Calculated properties

MoSi₄W (Cmmm) | PET-OMat-S (machine-learned potential) | cell volume per atom 13.6 Å3/atom
CHfN₃V₃ (P4mm) | DFT-PBEsol | cell volume per atom 9.5 Å3/atom
HgN₂Sr₂ (I4/mmm) | PET-OMAD-S (machine-learned potential) | cell volume per atom 19.7 Å3/atom
PbF2 (Fm-3m), at 15 GPa | DFT-r2SCAN | cell volume per atom 15.0 Å3/atom [lab value: PbF2 (Fm-3m) at ambient pressure: volume 17.38 Å³/atom (diffraction)]
aluminium | SevenNet-0 (machine-learned potential) | cell volume per atom 16.5 Å3/atom [lab value: volume 16.60 Å³/atom (diffraction)]
stishovite (SiO2) (P42/mnm) | PET-MAD-S 1.6 (machine-learned potential) | cell volume per atom 7.8 Å3/atom [lab value: volume 7.76 Å³/atom (diffraction)]
O₄SiSn (I4̄) | DFT-PBE | cell volume per atom 18.3 Å3/atom
B3 beryllium telluride, biaxially strained by -1.6% in the (001) plane | PBEsol+D3 | cell volume per atom 21.3 Å3/atom
Ba4SO3 (Pm-3m) | PET-OMAD-S (machine-learned potential) | cell volume per atom 24.3 Å3/atom
CNNaO (R3m), biaxially strained by +2% in the (0001) plane | DFT-PBEsol | cell volume per atom 14.7 Å3/atom [lab value: unstrained CNNaO (R3m): volume 13.93 Å³/atom (diffraction)]
AlGaSb₂ (P4̄m2) | DFT-PBE | cell volume per atom 30.0 Å3/atom
lanthanum disilicide (I4/mmm) | DFT-PBE | cell volume per atom 26.0 Å3/atom